Calculated properties

Formula  Space group  System  Theory  Result  experiment
SnGe  Cm  -1% biaxial strain in the (001) plane  DFT (r2SCAN)  density of states within about 0.2 eV of the Fermi level 0.389 states/eV per atom  -
diiridium phosphide  No. 225  -  AM05  bulk modulus 310 GPa  bulk modulus 306 GPa (cubic anti-fluorite (CaF2-type), 300 K, synchrotron powder XRD in diamond anvil cell)